1. Li-doped CuI (10^19 cm⁻³) grown at 150 °C with an anion share of 0.85: HSE (33% exact exchange) with PBEsol spin-orbit shift acceptor ionisation energy 0.150 eV
2. monoclinic B2 Mg1 O6 Sr2 (C2/m): r²SCAN mass density 4.22 g/cc, energy above the convex hull of competing phases 8 meV per atom, cohesive energy per atom 6.20 eV per atom
3. Ta-doped WSe<sub>2</sub> (10^19.4 cm⁻³) grown at 1100 °C with an anion share of 0.6: HSE06 defect energies in mass action (remark: an upper limit) common logarithm of the compensating charge per cubic centimetre 12
4. FeB-type thorium monosilicide: GGA-PBE average volume per atom 24 Å3/atom [experimental value: volume = 24.08 Å³/atom (diffraction)]
5. tetragonal Ga3 Ta5 (I4/mcm), He in an interstitial position: r²SCAN binding energy for single-He insertion -2.96 eV, relaxation volume Ω<sub>rel</sub> of an interstitial helium atom 6.8 Å3, change in total magnetic moment of the cell on adding one He atom 0.00 μB
6. rhombohedral Lu1 N2 Sc1 (R-3m), (10-14) surface: r²SCAN E<sub>surf</sub> 1.3 J m-2
7. trigonal As1 In1 O6 Ti1 (P312), compare: mixture: GGA-PBEsol volume V from the PBE functional revised for solids (PBEsol) 10.86 Å3/atom, PBEsol formation energy -1.994 eV per atom
8. monoclinic Ag2 Cd1 In2 S5 (P2<sub>1</sub>): r²SCAN minimum site-exchange energy of two unlike atoms 0.12 eV
9. Pt/Ir/Ru(0001) (ε = −2%, T = 150 °C): RPBE d-band center -2.73 eV, E<sub>exch</sub> with layer 2 (minimum) 0.75 eV, ΔE<sub>ads</sub>(CO) -0.799 eV
10. orthorhombic Li5 Pt2 (Cmmm): GGA-PBE average volume per atom 14 Å3/atom
11. HfO2: monoclinic HfO2 with 3 O added, in charge state −2, structure 551cdc: our DFT code (PBEsol) ΔE vs. initial structure 0.06 eV
12. ZnRh2Se4 (Fd-3m): GGA-PBEsol magnetic moment 0.0 μB per atom
13. tetragonal Br2 Ca2 O2 Zn1 (I4/mmm): r²SCAN+rVV10 computed minimum direct band gap 3.32 eV
14. Ac2OsSiAs (P4/nmm), (001) surface: r²SCAN E<sub>surf</sub> 0.4 J m-2
15. Si(111) terminated with 2/3 F and 1/3 H: GGA-PBEsol (remark: counted from the hydrogen-terminated face) additional surface stress -0.193 N/m
16. hexagonal Al1 Ba1 Si1 (P6<sub>3</sub>/mmc): GGA-PBE average volume per atom 28 Å3/atom
17. cubic Ca2 Cl1 P1 (Fd-3m): r²SCAN+rVV10 computed band gap 1.7 eV
18. Si(111) with mixed H/I/SiH<sub>3</sub> termination (1/3 ML each) under −2% strain: GGA-PBEsol grafting energy E<sub>graft</sub> -0.293 eV per site
19. monoclinic Al1 Ca1 Co1 O4 (P2<sub>1</sub>/m): r²SCAN computed minimum direct band gap 1.95 eV
20. Hg center in Al<sub>13</sub>Ga<sub>19</sub>In<sub>4</sub>N<sub>36</sub>: VASP (PBE+U) classical barrier for hole capture 0.297 eV, luminescence energy E<sub>lum</sub> 2.19 eV
21. orthorhombic B4 C1 Cs1 N3 (Cmcm): r²SCAN magnetic moment 0.0 μB per atom
22. tetragonal thorium nitride chloride (P4/nmm), face: (0 0 1): r²SCAN surface energy weighted by Wulff facet area fractions 0.51 J m-2, percentage area of the main crystallographic form in the equilibrium habit 64 %, flatness of the crystal's equilibrium form 4.06, elongation of the Wulff shape 1, Wulff crystal sphericity 0.68, formation energy of a 5 nm nanoparticle -2.333 eV per atom
23. trigonal Er3 Pt2 (P-3m1), (0001) surface: r²SCAN work function 2.5 eV
24. RbTlMg2F6 (Fm-3m): DD-r²SCANH with spin-orbit coupling smallest vertical gap relative to the band gap E<sub>g</sub>, both from DD-r2SCANH 0.07 eV
25. cadmium-doped InP with a dopant concentration of 10^18.3 cm⁻³, annealed at 475 °C after growth at 475 °C, an anion share of 0.33 and a hydrogen partial pressure of 10^−1 bar: VASP (PBEsol with hybrid band edges) log10 of the p-type carrier density in 1/cm³ 17.16, acceptor ionisation energy 0.0406 eV, common logarithm of the compensating charge per cubic centimetre 17.85, solute supersaturation Δμ 0.137 eV
26. caesium silver indium chloride double perovskite, (110) surface: band alignment in G0W0 (on r²SCAN's bands) G0W0 ionization potential 7.82 eV, one-shot GW electron affinity at the most stable facet 4.82 eV
27. ZnGaPS (R3m): r²SCAN+rVV10 magnetic moment 0.0 μB per atom
28. cubic Ca1 Li1 Pt1 Sb1 (F-43m): r²SCAN average volume per atom 19 Å3/atom
29. 1.4-µm-thick Al<sub>3</sub>InP<sub>4</sub> doped at 3×10¹⁶ cm⁻³: golden-rule ionisation rates on PBE orbitals with energies matched to HSE06 electron ionisation threshold energy 3.80 eV
30. orthorhombic Cs1 Hg1 Se3 Y1 (Cmcm): HSE06 computed minimum direct band gap 2.36 eV [experimental value: band gap = 2.54 eV (single crystal, (001) face, single-crystal optical absorption)]
31. CsRb3Zn2O3(O2) (Cm): r²SCAN mass density 4.56 g/cc, cohesive energy per atom 3.14 eV per atom
32. tetragonal Cu1 Nb4 Sb2 Si1 (I4/mcm), (110) surface, alt. termination: r²SCAN E<sub>surf</sub> 1.1 J m-2